Computed values

According to r²SCAN, CoNi2B2 in #12 has a shear modulus of elasticity of 115.5 GPa and a Young's modulus of 302 GPa.
At the r²SCAN level, Th2Se3 in #62 shows a shear modulus of elasticity of 40 GPa and a Young's modulus of 102 GPa.
At the r²SCAN level, Li2Ti3VN6 in #6 shows a shear modulus of elasticity of 78 GPa and a Young's modulus of 198 GPa.
At the r²SCAN level, Ir2MnSn in #47 shows a shear modulus of elasticity of 91 GPa and a Young's modulus of 239 GPa.
According to PBEsol, α-quartz SiO2 in P3221 has a shear modulus of elasticity of 40 GPa and a Young's modulus of 85 GPa. Experimentally, it has a shear modulus of 44.3 GPa (295 K, Voigt-Reuss-Hill average of measured elastic constants) and a Young's modulus of 76 GPa (quartz, single crystal, whisker, tensile along whisker axis).
At the r²SCAN+U level, Li2CoO3 in #70 shows a shear modulus of elasticity of 95 GPa and a Young's modulus of 229 GPa.
According to r²SCAN, La2MnRh4B4 in Fmmm has a shear modulus of elasticity of 85 GPa and a Young's modulus of 215 GPa.
According to r²SCAN, YMgPd in #189 has a shear modulus of elasticity of 18 GPa and a Young's modulus of 51 GPa.
At the r²SCAN level, SrZnSn in #194 shows a shear modulus of elasticity of 34 GPa and a Young's modulus of 80 GPa.
At the r²SCAN+rVV10 level, Tl4SnS3 in #9 shows a shear modulus of elasticity of 8.8 GPa and a Young's modulus of 23.3 GPa.
At the r²SCAN level, TiNbWAu in #129 shows a shear modulus of elasticity of 46 GPa and a Young's modulus of 129 GPa.
According to r²SCAN+U+rVV10, jacobsite (MnFe2O4) has a shear modulus of elasticity of 64 GPa and a Young's modulus of 171 GPa.
At the r²SCAN+U level, RbFe3O5 in Fm-3 shows a shear modulus of elasticity of 30 GPa and a Young's modulus of 76 GPa.
At the r²SCAN level, FePt2 in #139 shows a shear modulus of elasticity of 85 GPa and a Young's modulus of 228 GPa.
At the r²SCAN level, CaYTiNbO6 in #9 shows a shear modulus of elasticity of 79 GPa and a Young's modulus of 207 GPa.
According to r²SCAN+U, V12Si5O24 in #5 has a shear modulus of elasticity of 90 GPa and a Young's modulus of 230 GPa.
At the r²SCAN+rVV10 level, Nb4S5 in Cmc21 shows a shear modulus of elasticity of 69 GPa and a Young's modulus of 175 GPa.
At the r²SCAN level, α-AlF3 shows a shear modulus of elasticity of 69.5 GPa and a Young's modulus of 140 GPa.
According to r²SCAN+rVV10, Sb2Te3 in Pnma has a shear modulus of elasticity of 9 GPa and a Young's modulus of 23 GPa. In experiments on Sb2Te3 (R-3m), the shear modulus is 18 GPa (polycrystal, 300 K, resonant ultrasound) and the Young's modulus is 45 GPa (polycrystal, 300 K, resonant ultrasound).
At the r²SCAN+U level, HfWO4 in Pmc21 shows a shear modulus of elasticity of 44 GPa and a Young's modulus of 124 GPa.
At the r²SCAN level, Ca5Ni16H19 in #123 shows a shear modulus of elasticity of 70 GPa and a Young's modulus of 178 GPa.
At the PBEsol level, hexagonal Mn5Ge3 in P63/mcm shows a shear modulus of elasticity of 24 GPa and a Young's modulus of 68 GPa.
At the PBEsol level, Ni2Pd3 in P4/nmm shows a shear modulus of elasticity of 75 GPa and a Young's modulus of 202 GPa.
According to r²SCAN, ordered Ba0.5Ca0.5Sn2 in #164 has a shear modulus of elasticity of 21 GPa and a Young's modulus of 53 GPa.
According to r²SCAN, Sr4Ti3VN8 in P4mm has a shear modulus of elasticity of 53 GPa and a Young's modulus of 140 GPa.
At the r²SCAN+U level, Sr2LaCo3O8 in #57 shows a shear modulus of elasticity of 61 GPa and a Young's modulus of 160 GPa.
According to r²SCAN+D4, GeBi2Po2Te2 in #166 has a shear modulus of elasticity of 20 GPa and a Young's modulus of 50 GPa.
According to r²SCAN, Zr4CoPd4Pb4 in #215 has a shear modulus of elasticity of 48 GPa and a Young's modulus of 128 GPa.
At the r²SCAN+U level, SnV3O9 in #9 shows a shear modulus of elasticity of 26 GPa and a Young's modulus of 63 GPa.
At the r²SCAN level, CrNb15O13 in #129 shows a shear modulus of elasticity of 126 GPa and a Young's modulus of 324 GPa.
At the r²SCAN level, MoReOs8 in #38 shows a shear modulus of elasticity of 250 GPa and a Young's modulus of 622 GPa.
According to r²SCAN, Ta2ReOs in #225 has a shear modulus of elasticity of 141 GPa and a Young's modulus of 367 GPa.